| formula | space group | case | method | remark | calculated energy gap [eV] | measured |
|---|---|---|---|---|---|---|
| WSe3 | P4/mbm | +1.5% isotropic strain within the (001) plane | DFT-LDA | doubtful: the gap is so narrow that the bands may be crossed or inverted | 0.1 | - |
| In2Ga3N5 | R3m | - | DFT-LDA | - | 0.2 | In2Ga3N5 (alloy, P63mc): band gap 2.05 eV (film, optical transmission) |
| ordered In2S1.5Te1.5 | Cm | ε_biax = -3% in the (100) plane, all other strains zero | PBE+D3(BJ) | - | 0.0 | - |
| Sc2InPAs2 | P-6m2 | in the Sc2GaPAs2 lattice | DFT (PBEsol) | - | 0.0 | - |